Simulation summary

We ran r²SCAN+D4 on cubic NaClO₃ in P2₁3, no. 198 and found that its formation energy is -0.78 eV/atom. Experimentally, it has a formation enthalpy of -358.2 kJ/mol, or -0.7425 eV/atom (298 K).
When delafossite CuLaO₂ in R-3m, no. 166 is calculated with PBEsol, the volume is 17.7 Å³/atom. In experiments on it, the volume is 18.10 Å³/atom (diffraction).
When monoclinic Hg₂SO₄ in P2/c, no. 13 is calculated with r²SCAN0, the formation energy is -1.09 eV/atom. As measured, it has a formation enthalpy of -741.99 kJ/mol, or -1.0986 eV/atom (298 K).
When galena (PbS) is calculated with rVV10, the formation energy is -0.62 eV/atom. Measurements on it find a formation enthalpy of -100.4 kJ/mol (298 K).